According to DFT (r2SCAN), a (010)-oriented HfNbN2 surface [Pbcm, no. 57] (10.5 Å film) has a mean distance to the nearest neighbour of 2.171 Å, a distance between the film's outermost nuclei of 9.352 Å and a shortest distance between two atoms of 2.106 Å.

At the DFT (LDA) level, a (11-20)-oriented delafossite PdCoO2 surface [R-3m, no. 166] (8.4 Å film) shows a net magnetic moment of 0.12 μB per atom.

At the r2SCAN+SOC level, the point defect Te_S in Ag3SbS2Se2 [C2, no. 5] (1 in 8) (remark: doubtful: it includes the strain energy of another functional's geometry) shows a substitution energy of 0.40 eV.

According to DFT (r2SCAN), a (101)-oriented RhCo4Al5 surface [P4/mmm, no. 123] (11.2 Å film) has a density of states within about 0.2 eV of the Fermi level of 0.332 states/eV per atom, a spin polarisation near the Fermi level of 27.39 % and a largest spin moment on one atom of 1.806 μB.

At the DFT (PBEsol) level, a (100)-oriented Ga2AlN2As surface [Imm2, no. 44] (6.8 Å film) shows a surface energy of 0.95 J/m².

According to DFT (r2SCAN), the neutral point defect V_Pt (site 1 of 5) in La2Pt8P [Cm, no. 8] (33-atom cell) has a density of states within about 0.4 eV of the Fermi level of 0.432 states/eV per atom.

According to OFR2, ordered Ga0.75Al0.25Se0.75S0.25 [P3m1, no. 156] has a calculated widest gap near the Fermi level of 1.278 eV and a calculated gap between filled and empty levels of 1.278 eV.

At the r2SCAN+rVV10 level, the point defect Cd_Pd (next to 7 Ge and 1 Pd) in Pd3Ge4 [R-3m, no. 166] (1 in 12) shows a density of states within about 0.4 eV of the Fermi level of 0.373 states/eV per atom.

At the DFT (r2SCAN) level, In5N4P [Cm] shows a density of states within about 0.4 eV of the Fermi level of 0.070 states/eV per atom.

At the DFT (PBEsol) level, a (100)-oriented CaHfIr surface [P4/nmm, no. 129] (6.7 Å film) shows a density of states within about 0.2 eV of the Fermi level of 1.019 states/eV per atom.

According to DFT (r2SCAN), the point defect Al_Ga in FeCo5Ga2 [I4/mmm, no. 139] (1 in 8) has a density of states within about 0.4 eV of the Fermi level of 0.601 states/eV per atom, a spin polarisation near the Fermi level of -47.65 %, a net spin moment of the cell of 43.57 μB and a largest spin moment on one atom of 3.071 μB.

At the BEEF-vdW level, Ti3MoCo2Ge3 [Amm2, no. 38] shows a volume of 14.5 Å³ per atom.

According to r2SCAN+rVV10, K2CrOF5 [C2/c, no. 15] has a largest spin moment on one atom of 0.940 μB.

According to MACE-MPA-0 (machine-learned potential), La2AsTe [P4/mmm, no. 123] (remark: without LO-TO splitting) has a highest zone-center phonon frequency of 157 cm⁻¹.

According to r2SCAN+SOC, a (11-20)-oriented MgScAu2Si2 surface [P-6m2, no. 187] (4.2 Å film) has a calculated band gap of 0.00 eV.

At the BEEF-vdW level, TiMnRhCo [F-43m] (remark: doubtful: it includes the strain energy of another functional's geometry) shows a formation energy of -0.40 eV per atom.

According to DFT (PBEsol), a neutral Pb vacancy (site 1 of 4) in Pb7SeTe6 [P-1] (28-atom cell, from the pure elements) (remark: doubtful) has a formation energy of 1.81 eV.

According to r2SCAN+SOC, the (100) facet of CdTe (cadmium(II) telluride) [Pmmn, no. 59] (11.5 Å film) (remark: doubtful: it includes the strain energy of another functional's geometry) has a surface energy of 0.24 J/m².

According to DFT (r2SCAN), Ag5Cd [C2/m] has a lattice constant a of 5.054 Å, a lattice constant b of 8.839 Å, a lattice constant c of 5.046 Å, a density of 10.16 g/cm³, a mean distance to the nearest neighbour of 2.916 Å and a mean distance from Cd to its 12 nearest neighbours of 2.931 Å.

At the r2SCAN+SOC level, the point defect La_Sr in Sr2CaInN [P4/mmm, no. 123] (1 in 16) (remark: doubtful: it includes the strain energy of another functional's geometry) shows a substitution energy of -1.28 eV.

According to DFT (PBEsol), the (100) surface of VPd [Pnma] (9.2 Å film) has a net magnetic moment of 0.16 μB per atom.

Experimentally, Ca2IrO4 (P-62m) has a volume of 11.70 Å³/atom (diffraction). According to SevenNet-0 (machine-learned potential), Ca2IrO4 [Cmmm] has a volume of 14.7 Å³ per atom.

At the r2SCAN+rVV10 level, the (110) surface of Ba2Zr3O8 [C2/m] (11.5 Å film) shows an electron affinity of 1.15 eV.

According to DFT (r2SCAN), the point defect Pt_Ir in IrAg2Zn5 [C2/m, no. 12] (1 in 4) has a substitution energy of -0.58 eV.

At the DFT (PBEsol) level, a (001) slab of LaIr4Ge6 (about 9 Å thick (on the ordered crystal's own axes), with Si for the outermost Ge) shows a density of states within about 0.2 eV of the Fermi level of 0.315 states/eV per atom.

According to hybrid DFT (HSE06), a (010)-oriented ordered PbS0.5Se0.5 surface [Fmmm, no. 69] (15.0 Å film) has an electron affinity of 3.40 eV.

At the DFT (LDA) level, a neutral Pt-on-Al antisite in PtAlO4 [I41md] (24-atom cell) (remark: doubtful: the average over energy may be far from the value at the Fermi level itself, and can even change the other way) shows a density of states within about 0.4 eV of the Fermi level of 0.411 states/eV per atom.

At the r2SCAN+rVV10 level, the point defect Cu_Ru in YRu2GeP [I4mm, no. 107] (1 in 10) shows a substitution energy of 1.44 eV.

At the PET-OMat-S (machine-learned potential) level, Ba2HgSb2 [Cmc21, no. 36] shows a shear modulus (Hill average) of 14.53 GPa, a Young's modulus (Hill average) of 37.15 GPa, a Poisson's ratio (Hill average) of 0.279, a longitudinal speed of sound in a polycrystal of 2.783 km/s, a transverse speed of sound in a polycrystal of 1.542 km/s and an elastic Debye temperature of 150.7 K.

According to HSE12, a (001)-oriented TiTaMo2 surface [Cmcm, no. 63] (9.0 Å film) has a calculated band gap of 0.00 eV.

At the BLYP level, Ti5Ir3 [P63/mcm, no. 193] shows a density of states within about 0.4 eV of the Fermi level of 1.069 states/eV per atom.

According to BEEF-vdW, a neutral He interstitial in Ag2AlAsS4 [P1] (32-atom cell) has a calculated widest gap near the Fermi level of 1.575 eV and a calculated gap between filled and empty levels of 1.575 eV.